Computed values

V₂MoO₈ in #35 (+2% biaxial strain in the (001) plane) was studied in DFT-r2SCAN (remark: doubtful: two programs disagree under PBEsol), where its c equals 4.021 angstrom, its shortest bond length from V to its first coordination sphere equals 1.584 angstrom and its (001) out-of-plane strain equals -2.970 %. Measurements on V2MoO8 (Cmm2) find a = 3.62, b = 19.4, c = 4.13 Å (diffraction, on the paper's own axes).
Within DFT-HSE06, Zn₂GeTe₄ in #121 (-0.75% uniaxial strain along [100]) is found to have a c of 11.60 angstrom, a density of 5.422 g/cm^3, a mean nearest-neighbour distance of 2.618 angstrom, a shortest bond length from Zn to its first coordination sphere of 2.662 angstrom, a maximum first-shell bond length around zinc of 2.663 angstrom and an average transverse strain of 0.208 %.
CaIr2SiGe in I4mm (+2% biaxial strain in the (100) plane) was studied in DFT-r2SCAN, where its c equals 10.38 angstrom, its density equals 9.831 g/cm^3, its mean nearest-neighbour distance equals 2.554 angstrom, its shortest bond length from Si to its first coordination sphere equals 2.356 angstrom, its maximum first-shell bond length around silicon equals 2.641 angstrom and its (100) out-of-plane strain equals -1.230 %.
Within DFT-r2SCAN, SrAg₂Ga in #166 (-1.6% uniaxial strain along [1-100]) is found to have a c of 16.13 angstrom, a density of 6.387 g/cm^3, a mean nearest-neighbour distance of 2.800 angstrom, a shortest bond length from Ga to its first coordination sphere of 2.659 angstrom, a maximum first-shell bond length around gallium of 2.704 angstrom and an average transverse strain of 0.499 %.
Within DFT-r2SCAN, La₂NbAsO₈ in #119 (-1% biaxial strain in the (100) plane) is found to have a c of 6.660 angstrom, a density of 5.099 g/cm^3, a mean nearest-neighbour distance of 1.878 angstrom, a shortest bond length from Nb to its first coordination sphere of 1.839 angstrom, a maximum first-shell bond length around niobium of 1.841 angstrom and a (100) out-of-plane strain of 0.633 %.
NiO₂ in #186 (+0.75% biaxial strain in the (0001) plane) was studied in HSE06+D3 (remark: doubtful: two programs disagree under rVV10), where its c equals 9.082 angstrom.
Within DFT-r2SCAN, Ni3C in R-3c (-1% biaxial strain in the (10-10) plane) is found to have a c of 12.70 angstrom, a density of 8.211 g/cm^3, a mean nearest-neighbour distance of 1.860 angstrom, a shortest bond length from Ni to its first coordination sphere of 1.858 angstrom, a maximum first-shell bond length around nickel of 1.868 angstrom and a (101̄0) out-of-plane strain of 1.251 %. Experiment gives unstrained Ni3C (rhombohedral, R-3c) a = 4.553, c = 12.92 Å (hexagonal axes). Experiment gives unstrained Ni3C (trigonal, R-3c) a density of 7.957 g/cm³.
Cd3Hg2Se5 in R3m (-1% biaxial strain in the (10-10) plane) was studied in DFT-r2SCAN, where its c equals 52.66 angstrom, its density equals 6.518 g/cm^3, its mean nearest-neighbour distance equals 2.652 angstrom, its shortest bond length from Hg to its first coordination sphere equals 2.665 angstrom, its maximum first-shell bond length around mercury equals 2.668 angstrom and its (101̄0) out-of-plane strain equals 1.121 %.
Al2Se2Te in I41md (-4.5% uniaxial strain along [100]) was studied in DFT-r2SCAN, where its c equals 10.91 angstrom, its density equals 4.009 g/cm^3, its mean nearest-neighbour distance equals 2.444 angstrom, its shortest bond length from Te to its first coordination sphere equals 2.546 angstrom, its maximum first-shell bond length around tellurium equals 2.571 angstrom and its average transverse strain equals 0.866 %.
Within DFT-HSE06, K₂PbSe₂ in #164 (remark: doubtful: two programs disagree under PBEsol) is found to have a c of 7.851 angstrom.
NiAs-type ScTe in #194 (+3% uniaxial strain along [11-20]) was studied in DFT-r2SCAN (remark: doubtful), where its c equals 6.802 angstrom. In the lab, unstrained ScTe (NiAs type, P63/mmc) shows a = 4.13, c = 6.749 Å.
InCu₂Sn₄ in #166 (+2% biaxial strain in the (11-20) plane) was studied in DFT-r2SCAN, where its c equals 28.45 angstrom, its density equals 7.262 g/cm^3, its mean nearest-neighbour distance equals 2.757 angstrom, its shortest bond length from In to its first coordination sphere equals 2.847 angstrom, its maximum first-shell bond length around indium equals 3.162 angstrom and its (112̄0) out-of-plane strain equals -2.001 %.
3R-MoSe₂ (-0.75% uniaxial strain along [11-20]) was studied in r2SCAN+D3(BJ), where its c equals 19.48 angstrom, its density equals 6.900 g/cm^3, its mean nearest-neighbour distance equals 2.522 angstrom, its shortest bond length from Mo to its first coordination sphere equals 2.522 angstrom, its maximum first-shell bond length around molybdenum equals 2.529 angstrom and its average transverse strain equals 0.168 %. Experiment gives unstrained MoSe2 (2H, P63/mmc) a density of 6.98 g/cm³. Experiment gives unstrained MoSe2 (3-layer polytype, R3m) a = 3.292, c = 19.392 Å (powder).
Within DFT-r2SCAN, Sr2MnO4 in I4/mmm (-1.2% biaxial strain in the (100) plane) (remark: not the ground state) is found to have a c of 12.31 angstrom, a density of 5.542 g/cm^3, a mean nearest-neighbour distance of 2.059 angstrom, a shortest bond length from Sr to its first coordination sphere of 2.461 angstrom, a maximum first-shell bond length around strontium of 2.680 angstrom and a (100) out-of-plane strain of 0.669 %. Experiment gives unstrained Sr2MnO4 (K2MgF4 type, I4/mmm) a = 3.79, c = 12.43 Å.
Within DFT-r2SCAN, RbHgScF₆ in #149 (+1.2% uniaxial strain along [11-20]) (remark: doubtful: two programs disagree under PBEsol) is found to have a c of 5.706 angstrom.
Within DFT-HSE06, CsOsF₆ in #148 (+1.5% uniaxial strain along [1-100]) is found to have a c of 8.253 angstrom, a density of 4.565 g/cm^3 and a mean nearest-neighbour distance of 2.044 angstrom. Experiment gives unstrained CsOsF6 (R-3) c = 8.12 Å (powder XRD).
Within DFT-PBEsol, Na₂HgO₂ in #139 (-1% uniaxial strain along [100]) is found to have a c of 13.37 angstrom, a density of 6.037 g/cm^3, a mean nearest-neighbour distance of 2.129 angstrom, a shortest bond length from Na to its first coordination sphere of 2.338 angstrom, a maximum first-shell bond length around sodium of 2.422 angstrom and an average transverse strain of 0.164 %. In experiments on unstrained Na2HgO2 (I4/mmm), a = 3.42, c = 13.32 Å (diffraction).
GaBP₂ in #115 (-1.6% uniaxial strain along [100]) was studied in DFT-r2SCAN, where its c equals 5.166 angstrom, its density equals 3.822 g/cm^3, its mean nearest-neighbour distance equals 2.101 angstrom, its shortest bond length from P to its first coordination sphere equals 2.034 angstrom, its maximum first-shell bond length around phosphorus equals 2.292 angstrom and its average transverse strain equals 0.257 %.
CaHgO₂ in #166 (+1.5% uniaxial strain along [11-20]) was studied in DFT-HSE06, where its c equals 18.73 angstrom, its density equals 6.367 g/cm^3, its mean nearest-neighbour distance equals 2.075 angstrom, its shortest bond length from Ca to its first coordination sphere equals 2.378 angstrom, its maximum first-shell bond length around calcium equals 2.392 angstrom and its average transverse strain equals -0.323 %.
Within DFT-PBEsol, ErFe₂Si₂ in #139 (+1% biaxial strain in the (001) plane) (remark: doubtful) is found to have a c of 9.388 angstrom and a (001) out-of-plane strain of -1.828 %. In experiments on unstrained ErFe2Si2 (I4/mmm), a = 3.882, c = 9.876 Å (293 K, powder diffraction).
LaRh₂Si₂N in #139 (+3% biaxial strain in the (100) plane) was studied in DFT-r2SCAN, where its c equals 12.08 angstrom, its density equals 7.038 g/cm^3, its mean nearest-neighbour distance equals 2.141 angstrom, its shortest bond length from La to its first coordination sphere equals 2.849 angstrom, its maximum first-shell bond length around lanthanum equals 2.849 angstrom and its (100) out-of-plane strain equals -2.979 %.
Within DFT-r2SCAN, Sr₄SbTe₂Cl in #139 (-2.4% biaxial strain in the (100) plane) is found to have a c of 13.05 angstrom, a density of 4.535 g/cm^3, a mean nearest-neighbour distance of 3.217 angstrom, a shortest bond length from Sr to its first coordination sphere of 3.209 angstrom, a maximum first-shell bond length around strontium of 3.323 angstrom and a (100) out-of-plane strain of 0.651 %.
chalcopyrite MgGeP₂ (+2% biaxial strain in the (100) plane) was studied in DFT-HSE06, where its c equals 10.83 angstrom, its density equals 2.936 g/cm^3, its mean nearest-neighbour distance equals 2.396 angstrom, its shortest bond length from P to its first coordination sphere equals 2.341 angstrom, its maximum first-shell bond length around phosphorus equals 2.559 angstrom and its (100) out-of-plane strain equals -1.986 %. In the lab, unstrained MgGeP2 (sphalerite, F-43m) shows a density of 2.92 g/cm³ (298 K, X-ray).
tetragonal PbTiO₃ in #99 was studied in DFT-r2SCAN (remark: doubtful: two programs disagree under PBEsol), where its c equals 4.356 angstrom. Measurements on it find a = 3.9, c = 4.142 Å (tetragonal perovskite, 298 K, X-ray powder diffraction).
h-BN (+0.5% uniaxial strain along [11-20]) was studied in r2SCAN+rVV10, where its c equals 6.462 angstrom, its density equals 2.343 g/cm^3, its mean nearest-neighbour distance equals 1.445 angstrom, its shortest bond length from N to its first coordination sphere equals 1.445 angstrom, its maximum first-shell bond length around nitrogen equals 1.449 angstrom and its average transverse strain equals -0.049 %. Experimentally, unstrained BN (graphite-like, P63/mmc) has a density of 2.25 g/cm³ (crystal specific gravity). Experimentally, unstrained BN (h-BN, P63/mmc) has a = 2.504, c = 6.66 Å (298 K, X-ray structural analysis).
Within DFT-r2SCAN, Zr₂Ag₃ in #129 (+1% biaxial strain in the (100) plane) is found to have a c of 15.79 angstrom, a density of 8.663 g/cm^3, a mean nearest-neighbour distance of 2.898 angstrom, a shortest bond length from Ag to its first coordination sphere of 2.851 angstrom, a maximum first-shell bond length around silver of 3.550 angstrom and a (100) out-of-plane strain of -1.550 %.
KAlSiO₄ in #82 (+2.4% biaxial strain in the (110) plane) was studied in DFT-r2SCAN, where its c equals 7.776 angstrom, its density equals 2.369 g/cm^3, its mean nearest-neighbour distance equals 1.811 angstrom, its shortest bond length from O to its first coordination sphere equals 1.622 angstrom, its maximum first-shell bond length around oxygen equals 1.750 angstrom and its (110) out-of-plane strain equals -1.711 %. In the lab, unstrained KAlSiO4 (kaliophilite) shows a density of 2.58 g/cm³.
Mn2B in I4/mcm (-1% biaxial strain in the (100) plane) was studied in DFT-r2SCAN, where its c equals 4.030 angstrom, its density equals 7.903 g/cm^3, its mean nearest-neighbour distance equals 2.095 angstrom, its shortest bond length from B to its first coordination sphere equals 2.015 angstrom, its maximum first-shell bond length around boron equals 2.149 angstrom and its (100) out-of-plane strain equals 0.833 %. Experimentally, unstrained Mn2B (CuAl2 type, I4/mcm) has a density of 7.2 g/cm³ (directly measured, not X-ray, direct density measurement). Experimentally, unstrained Mn2B (tetragonal, I4/mcm) has a = 5.149, c = 4.209 Å.
kesterite Cu₂ZnGeTe₄ (+1% biaxial strain in the (110) plane) was studied in DFT-r2SCAN, where its c equals 12.11 angstrom, its density equals 5.843 g/cm^3, its mean nearest-neighbour distance equals 2.589 angstrom, its shortest bond length from Zn to its first coordination sphere equals 2.645 angstrom, its maximum first-shell bond length around zinc equals 2.655 angstrom and its (110) out-of-plane strain equals -0.657 %. As measured, unstrained Cu2ZnGeTe4 (stannite, I-42m) has a density of 6.067 g/cm³ (300 K, X-ray).
Li₂CdSnTe₄ in #121 was studied in DFT-r2SCAN (remark: doubtful: two programs disagree under PBEsol), where its c equals 12.93 angstrom.
RuO2 in P42/mnm (+1% uniaxial strain along [100]) was studied in DFT-r2SCAN, where its c equals 3.104 angstrom, its density equals 7.079 g/cm^3, its mean nearest-neighbour distance equals 1.936 angstrom, its shortest bond length from Ru to its first coordination sphere equals 1.936 angstrom, its maximum first-shell bond length around ruthenium equals 1.984 angstrom and its average transverse strain equals -0.437 %. Experimentally, unstrained RuO2 (tetragonal, P42/mnm) has a = 4.51, c = 3.11 Å and a density of 6970 kg/m³ (298 K).
Within DFT-r2SCAN, Mg₂CdO₃ in #164 (-0.8% biaxial strain in the (10-10) plane) is found to have a c of 7.649 angstrom, a density of 5.545 g/cm^3, a mean nearest-neighbour distance of 2.142 angstrom, a shortest bond length from Cd to its first coordination sphere of 2.322 angstrom, a maximum first-shell bond length around cadmium of 2.330 angstrom and a (101̄0) out-of-plane strain of 0.538 %.